DFT results

Within LDA, a sheet of SnCuO2 (P4mm, tetragonal) (3L) (remark: doubtful) is found to have a work function of 5.59 eV.
Within GGA-PBE, the (110) facet of TiVSi4 (F222, orthorhombic) (thickness t = 4.1 Å) is found to have a work function of 3.97 eV.
The (11-20) facet of TiNbAlC (P-6m2, hexagonal) (thickness t = 4.6 Å) was studied in r²SCAN, where its work function equals 3.73 eV.
The (100) facet of LaAuAl3 (I4mm, tetragonal) (thickness t = 4.4 Å) was studied in GGA-PBEsol, where its work function equals 4.17 eV.
A (001) film of NbC (about 9 Å thick, with Mo for the outermost Nb) was studied in GGA-PBE, where its work function equals 4.12 eV.
The (100) facet of RuNiSi4 (C2/m, monoclinic) (thickness t = 18.8 Å) was studied in r²SCAN, where its work function equals 5.13 eV.
Within GGA-PBEsol, a (110) film of indium monotelluride (InTe) (around 11 Å in thickness) is found to have a work function of 4.34 eV.
Within GGA-PBEsol, the (11-20) facet of KTiSe2 (R3m, rhombohedral) (thickness t = 7.5 Å) (remark: doubtful) is found to have a work function of 2.31 eV.
The (110) facet of MnZn (Pm-3m, cubic) (thickness t = 4.2 Å) was studied in GGA-PBEsol, where its work function equals 4.52 eV.
Within GGA-PBEsol, the (010) facet of oP10-iron tetraboride (thickness t = 10.5 Å) (remark: doubtful) is found to have a work function of 5.83 eV.
The (010) facet of NiCu5 (C2/m, monoclinic) (thickness t = 11.3 Å) was studied in GGA-PBE, where its work function equals 4.62 eV.
Within vdW-DF2, a sheet of CuCrBr4 (P2/m, monoclinic) (2L) is found to have a work function of 5.77 eV.
The (101) surface of LaFeSi (P4/nmm) (10.5 Å film) was studied in GGA-PBEsol (remark: doubtful), where its work function equals 3.93 eV. When LaFeSi (P4/nmm) is measured, the work function is 3.2 eV (powder).
A sheet of NbWS4 (Cm, monoclinic) (1 monolayer) was studied in GGA-PBE, where its work function equals 5.99 eV.
The (10-10) facet of VTaC2 (R-3m, rhombohedral) (thickness t = 5.2 Å) was studied in LDA, where its work function equals 4.55 eV.
Within SCAN, a sheet of SnSb2Se2Te2 (R3m, rhombohedral) (2L) (remark: doubtful) is found to have a work function of 4.17 eV.
The (100) surface of Ti2SiGe3 (C2) (4.3 Å film) was studied in GGA-PBEsol, where its work function equals 4.47 eV.
Within r²SCAN+rVV10, a sheet of carbon (C) (R-3m, rhombohedral) (3L) is found to have a work function of 4.33 eV. Measurements on C (graphene, P63/mmc) find a work function of 4.34 eV (monolayer, film).
The (11-20) facet of CoAuIn2Al2 (R-3m, rhombohedral) (thickness t = 4.2 Å) was studied in GGA-PBEsol, where its work function equals 4.16 eV.
The (100) surface of MoGeSi (Pmn21) (5.1 Å film) was studied in r²SCAN, where its work function equals 4.65 eV.
Within GGA-PBEsol, the (0001) facet of ZnAg3 (P63/mmc, hexagonal) (thickness t = 6.9 Å) is found to have a work function of 4.59 eV.
Within GGA-PBEsol, bromine substituting for sulfur (5-fold site) in a sheet of Sb4S3Te3 (substitution level 1/6) (remark: doubtful) is found to have a work function of 4.24 eV.
A (111) film of cerium trialuminide (CeAl3) (approximately 10 Å thick, with Y on the outermost Ce sites) was studied in GGA-PBEsol, where its work function equals 3.95 eV.
The (001) facet of CrMnAlSb (P21, monoclinic) (thickness t = 9.9 Å) was studied in optB88-vdW, where its work function equals 4.20 eV.
The (100) facet of LaOs2Si2 (I4/mmm, tetragonal) (thickness t = 6.3 Å) was studied in r²SCAN, where its work function equals 4.13 eV.
The (110) facet of Fe2PtPd (Pmmm, orthorhombic) (thickness t = 8.7 Å) was studied in GGA-PBEsol, where its work function equals 5.01 eV.
The (110) facet of AuCdSb (F-43m, cubic) (thickness t = 7.1 Å) was studied in LDA, where its work function equals 4.70 eV.
Within GGA-PBE, the (11-20) facet of Ni3Cu3Al2 (R-3m, rhombohedral) (thickness t = 8.1 Å) is found to have a work function of 4.82 eV.
The (001) facet of B20 nickel monosilicide (thickness t = 8.9 Å) was studied in vdW-DF2, where its work function equals 4.73 eV. When NiSi (Pnma) is measured, the work function is 4.84 eV (approximate value).
Within r²SCAN+rVV10, the (010) facet of PdNiGaAs (Pmn21, orthorhombic) (thickness t = 16.9 Å) is found to have a work function of 4.98 eV.
The (001) facet of HfTi2V2N5 (Immm, orthorhombic) (thickness t = 7.5 Å) was studied in GGA-PBE, where its work function equals 2.85 eV.
A sheet of Sn2Si2S4Te3Se was studied in GGA-PBE (remark: doubtful), where its work function equals 4.69 eV.